1. rhombohedral Hf3Zr2C4N (R3m): MACE-MPA-0 (machine-learned potential) bulk modulus B 274 GPa
2. tetragonal Ag4TeF2 (I4/mmm): r2SCAN+D3(BJ) volume 23 Å^3/atom
3. RuAu2O2F4 (C2/m): PBEsol density ρ 7.130 g cm⁻³, mean distance to the closest neighbouring atom 1.889 Å, a 11.85 Å, unit-cell edge length b 5.119 Å, unit-cell parameter c 5.011 Å, interaxial angle β in the conventional cell 112.5 °
4. tetragonal Ru4CuGa5 (P4/mmm): LDA near-Fermi-level density of states (DOS, window half-width ≈ 0.2 eV) 0.641 states/eV per atom
5. orthorhombic Hf4Fe4Cu2Rh2AlIn3 (Fmm2): PBEsol a 8.753 Å, unit-cell edge length b 8.780 Å, unit-cell parameter c 12.56 Å, density ρ 11.29 g cm⁻³, mean distance to the closest neighbouring atom 2.634 Å, shortest Al–neighbor distance in the first coordination shell 2.567 Å
6. tetragonal HfTiIr4Zn2 (I-4m2): PET-OMat-S (machine-learned potential) shear sound speed (polycrystalline) 2.074 km s⁻¹, θD from elastic constants 281.1 K
7. rhombohedral AgBr3 (R-3m): PBEsol elastic stiffness constant C11 28.32 GPa, elastic stiffness constant C12 18.79 GPa, elastic stiffness constant C13 32.99 GPa, elastic stiffness constant C33 108.7 GPa, elastic stiffness constant C44 -2.22 GPa
8. L12 PtNi3, +2% biaxial strain in the (111) plane: PBEsol near-Fermi-level density of states (DOS, window half-width ≈ 0.2 eV) 1.657 states/eV per atom, mean magnitude of the group velocity on the Fermi surface 2.447 10⁵ m/s, spin polarization near the Fermi level -64.17 %, highest spin moment of any atom 0.700 Bohr magnetons, MAE per atom (> 0 for easy axis) 0.140 meV per atom, magnetocrystalline anisotropy constant K (K > 0 for an easy axis) 1.874 MJ/m³
9. trigonal Cd2Zn4Se3Te3 (P3m1): PBEsol (remark: without LO-TO splitting) maximum zone-center phonon frequency (no LO-TO splitting) 222 cm-1
10. InAl5N5Sb (P3m1): r2SCAN+rVV10 volume 13 Å^3/atom
11. tetragonal MnFe4Pd4Ni (P4mm): PET-OMat-S (machine-learned potential) ΔHf -0.1 eV per atom
12. Co4Pd3 (I4/mmm): PET-OMat-S (machine-learned potential) (remark: without LO-TO splitting) maximum zone-center phonon frequency (no LO-TO splitting) 249 cm-1
13. monoclinic Rb2AsGeH (P2_1/m), on the lattice of Rb2AsSnH: HSE06 computed lowest direct band-gap energy E_dir 0.430 eV
14. monoclinic Nb2VSiGe5 (C2): r2SCAN mean V-site bond distance (CN = 10) 2.731 Å
15. cubic FeZn6 (Fm-3m), spins ferromagnetic: AM05 computed VBM–CBM gap 0.0 eV
16. cubic NbNi7 (Fm-3m): PBEsol+SOC (remark: doubtful) computed VBM–CBM gap 0.0 eV
17. cubic ZrMnIrGe (F-43m): MACE-MPA-0+D3(BJ) (machine-learned potential) volume 15 Å^3/atom
18. orthorhombic Si4CSn3 (Pmm2), +1% biaxial strain in the (001) plane: r2SCAN maximum first-shell Si–neighbour separation r_max 2.561 Å, εzz (z normal to the (001) plane) -0.856 %
19. face-centered cubic elemental silver: LAK volume 19 Å^3/atom; vs lab value: volume = 17.06 Å³/atom (diffraction)
20. tetragonal La2Hf2O5Se2 (I4/mmm): revTPSS harmonic mean of the directional hole effective masses 0.555 m₀
21. tetragonal UPTe (P4/nmm): N12 ΔHf -0.7 eV per atom
22. NiAs-type IrSn, +1.5% biaxial strain in the (11-20) plane, other dimensions held: r2SCAN computed VBM–CBM gap 0.0 eV
23. eta-manganese(II) nitride (I4/mmm), no spin: OFR2 (remark: doubtful: it includes the strain energy of another functional's geometry) energy referenced to the solution from a ferromagnetic initial guess 337.1 meV per Mn atom
24. tetragonal SrMg6Al2 (P4/mmm): PET-OMAD-S (machine-learned potential) ΔHf -0.1 eV per atom
25. monoclinic NbPtAg3Pd (Pm), Pm order: HSE06 computed VBM–CBM gap 0.0 eV
26. cubic Fe3CoN4 (P-43m): OFR2 volume 9 Å^3/atom
27. monoclinic Sn4GeSi3 (Cm): SevenNet-0 (machine-learned potential) (remark: without LO-TO splitting) maximum zone-center phonon frequency (no LO-TO splitting) 401 cm-1
28. tetragonal UAuSb2 (P4/nmm), +3% biaxial strain in the (001) plane, other dimensions held: PBEsol computed VBM–CBM gap 0.0 eV
29. triclinic C22H15Br2O6P (P1): DD-RSH-CAM computed VBM–CBM gap 6.0 eV
30. VCd3 (Pm-3m), -1.5% uniaxial strain along [110]: PBEsol (remark: not the ground state; doubtful: the cells may be in different spin or electronic states, so their differences needn't come from the stated change) volume 18 Å^3/atom
31. ScPtCuSn (F-43m), on the lattice of ScPtCuGa: r2SCAN mean distance to the closest neighbouring atom 2.713 Å, mean Sn-site bond distance (CN = 8) 2.713 Å
32. SrY4Se5 (R-3m): PET-OMAD-S (machine-learned potential) bulk modulus B 73 GPa